Calculated properties

We ran HSE06 hybrid DFT on K$_3$GaTe$_3$ [P2$_1$/c] and found that its computed least direct gap is 2.34 eV and its computed band gap with spin-orbit coupling is 2.14 eV.

When ordered VW$_{0.5}$Mo$_{0.5}$ [Fm$\bar{3}$m] is calculated with r2SCAN meta-GGA, the formation energy is -0.10 eV per atom.

When LaHf3N5 [Cmcm] is calculated with the study of doping limits (r2SCAN, against HSE06's band edges), the p-type doping limit above the valence-band top is 0.91 eV and the n-type doping limit below the conduction-band bottom is -1.79 eV.

When ordered Sr$_{1.75}$Ca$_{0.25}$Ti$_3$O$_8$ [Cm] is calculated with HSE06 hybrid DFT, the volume is 13.1 Å³ per atom.

We ran G0W0 from r2SCAN (with r2SCAN's spin-orbit coupling added) on Ba$_2$AsS$_3$I [Pnma] and found that its computed least direct gap by G0W0 with spin-orbit coupling is 4.18 eV and its computed excess of the least direct gap over the band gap by G0W0 with spin-orbit coupling is 0.09 eV.

When Cu$_3$Mo$_2$O$_9$ (121) [P$\bar{1}$] is calculated with RPBE (remark: relaxed again to a b axis 12% longer than its try's), the adsorption energy of O by RPBE is 3.41 eV.

When the (11-20) surface of ThHg3 [P63/mmc] is calculated with r2SCAN meta-GGA, the work function is 4.03 eV.

When RbSb$_2$Se$_4$ [P$\bar{1}$] is calculated with r2SCAN+rVV10, the formation energy is -0.59 eV per atom.

Measurements on Sc(TeO3)F (Pnna) find a volume of 14.60 Å³/atom (293 K, diffraction). We ran r2SCAN meta-GGA on Sc(TeO3)F [P21/m] and found that its volume is 15.1 Å³ per atom.

When TlV$_2$SbO$_8$ [Pnma] is calculated with HSE06 hybrid DFT, the volume is 15.6 Å³ per atom.

We ran r2SCAN meta-GGA on TbY2Ni [Pnma] and found that its bulk modulus is 52 GPa.

When LiCrTi$_2$N$_4$ [Imma] is calculated with r2SCAN meta-GGA, the net magnetic moment is 0.00 μB per atom.

We ran r2SCAN meta-GGA on Sr$_{24}$AlIr$_7$O$_{48}$ [P1] and found that its volume is 14.1 Å³ per atom.

Experimentally, BaSnO3 (Pm-3m) has a band gap of 3.0 eV (cubic perovskite, indirect, approximate). When cubic BaSnO3 [Pm-3m] is calculated with DD-r2SCANH with spin-orbit coupling, the computed band gap is 3.71 eV.

When Hf$_3$FeCo$_8$ [R3m] is calculated with r2SCAN meta-GGA, the largest atomic moment is 3.13 μB, the magnetisation is 0.95 T, the size of the spin polarisation at Fermi level is 32 % and the lead of parallel spins over the best other order is 30 meV per magnetic atom.

When ErPdGa$_2$ (021) [Cmcm] is calculated with r2SCAN meta-GGA, the work function is 3.65 eV.